Computed values

crystal; space group; theory; remark; result; measured
schafarzikite (FeSb2O4); -; HSEsol; -; "lattice parameter a 8.567 Å; c 5.848 Å"; a = 8.61, c = 5.93 Å (schafarzikite)
CsCl-type CsAu; Pm-3m, no. 221; rVV10; -; lattice parameter a 4.244 Å; a = 4.263 Å (X-ray diffraction)
claudetite (As2O3); P21/c, no. 14; PBEsol; -; "lattice parameter a 4.511 Å; unit-cell parameter b 12.813 Å; c 6.724 Å; β angle 126.22 degrees"; a = 4.546, b = 13.001 Å (X-ray diffraction, on the paper's own axes)
CuHg(SeO3)2; P21/c, no. 14; PBE; it relaxed far from the starting structure; μ_spin(Cu) 0.58 Bohr magnetons; -
ferroelectric LiNbO3; R3c; SCAN; -; mean atomic volume 10.5 Å³ per atom; volume 10.62 Å³/atom (300 K, diffraction)
infinite-layer LaNiO2; -; B3LYP; -; "lattice parameter a 4.018 Å; c 3.378 Å"; a = 3.958, c = 3.363 Å (infinite-layer tetragonal, 300 K, powder XRD)
FeSiO3; Pbca, no. 61; LAK; -; ΔHf -2.37 eV atom⁻¹; formation enthalpy -1194.4 kJ/mol (ferrosilite, 298.15 K)
Sm2Mn3Sb4S12; C2/m; r2SCAN0; 4f levels left out; calculated VBM–CBM gap 2.72 eV; optical gap 1.5 eV
triclinic CuWO4; -; r2SCANh; -; K0 122 GPa; bulk modulus 139 GPa (triclinic cuproscheelite, high-pressure powder x-ray diffraction)
scheelite-type PbWO4; I41/a, no. 88; PBEsol; -; "lattice parameter a 5.461 Å; c 11.943 Å"; a = 5.46, c = 12.05 Å (stolzite)
InAs; -; r2SCAN+D4; -; "C33 84.2 GPa; C44 38.9 GPa; C66 38.9 GPa"; C44 39.59 GPa (single crystal, 293 K)
CsGeB3O7; Pna21, no. 33; SCAN; -; mean atomic volume 13.7 Å³ per atom; volume 13.69 Å³/atom (293 K, diffraction)